Computed values

## GeIBr2 in C2/m, at 1 GPa
HSE06+D3 results
calculated smallest direct gap: 3.342 eV
hole mass (harmonic mean over directions): 1.916 m_e

## sodium niobate in P4mm, +1.8% shear strain between [001] and [110]
RS-DDH results
calculated smallest direct gap: 4.609 eV
expt.: unstrained NaNbO3 (Pbcm): smallest direct gap = 4.45 eV (295 K, spectroscopic ellipsometry)

## As5P, sheet, +1.5% biaxial strain in its plane
HSE06 results
remark: doubtful: the k-points may have missed a band edge, or a crossing of bands
calculated smallest direct gap: 1.004 eV

## C28H16N2 in C2/c, at 1.5 GPa
DD-RSH-CAM results
calculated smallest direct gap: 3.108 eV

## scandium oxide in R-3c
HSE06 results
calculated smallest direct gap: 6.181 eV
energy relative to the Pbca structure: -21.48 meV/atom
expt.: Sc2O3 (bixbyite, Ia-3): band gap = 6.3 eV

## aluminum silicide Al6Si5 in R-3c, -1% uniaxial strain along [0001]
GW (G0W0 from HSE06) results
calculated smallest direct gap: 1.303 eV

## C4HN5 in P2_1/c
HSE06+D3(BJ) results
calculated smallest direct gap: 5.130 eV

## cesium lithium cobalt iodide Cs2LiCoI6 in P-3m1
HSE06 results
calculated smallest direct gap: 2.033 eV

## carbon subsulfide in Cmce, +4.5% shear strain between [100] and [010]
LDA results
calculated smallest direct gap: 2.186 eV

## silver metaphosphate in R-3
r2SCANh results
calculated smallest direct gap: 2.514 eV

## xenon difluoride in I4/mmm, +0.75% uniaxial strain along [001]
mBEEF results
calculated smallest direct gap: 3.746 eV

## In2Al4PSb5 in Cm, -1.2% biaxial strain in the (001) plane
PBEsol+D3 results
calculated smallest direct gap: 0.452 eV